C12H10Cd2N16 (P-1): theory against experiment

### Volume
| source | value | notes |
|---|---|---|
| r²SCAN+rVV10 | 11.12 Å³/atom | calculated |
| measured | 11.77 Å³/atom | 293 K, diffraction |